Calculated properties

Calculations on a (10-10)-oriented surface of Fe2Ni (P-3m1, no. 164) (13.5 Å thick layer) with LDA (remark: doubtful) yield a magnetization M of 1.77 Bohr magnetons per atom.
Calculations on Li2CoTiO4 (C2/m, no. 12) with HSE06 yield a calculated bandgap energy of 2.50 eV.
With MS2, we obtain for a (10-10)-oriented surface of hexagonal GaN (11.2 Å thick layer) (remark: doubtful: it includes the strain energy of another functional's geometry) a surface energy σ of 1.88 J/m^2.
Calculations on a neutral Sn vacancy (site 1 of 4) in SnSi2 (P3m1) (36-atom cell) with r2SCAN yield a mean outward relaxation of the nearest neighbours around the defect of -0.705 angstrom and a maximum displacement of a host atom from its unrelaxed position of 0.780 angstrom.
With r2SCAN+rVV10, we obtain for β-NaFeO2-type LiInSe2 a calculated bandgap energy of 2.17 eV. Measurements on it find a band gap of 2.83 eV (298 K).
With PBE, we obtain for a (110)-oriented surface of chalcopyrite ZnSnP2 (7.9 Å thick layer) an ionisation energy of 5.10 eV. In experiments on ZnSnP2 (I-42d), the ionisation energy is 5.2 eV.
Calculations on a neutral missing As atom (VAs) (site 3 of 3) in ordered AlAs0.75Sb0.25 (P3m1, no. 156) (32 atoms/cell) with HSE06+D3(BJ) (remark: doubtful: the step to a band edge, which was taken from another method's bands, may not hold here) yield a calculated electronic gap between occupied and empty levels of 0.000 eV.
Calculations on neutral B in an interstitial position (B_i) in MoAl12 (Im-3, no. 204) (26 atoms/cell) with RPBE yield a DOS near EF (about ±0.4 eV) of 0.296 states/eV per atom.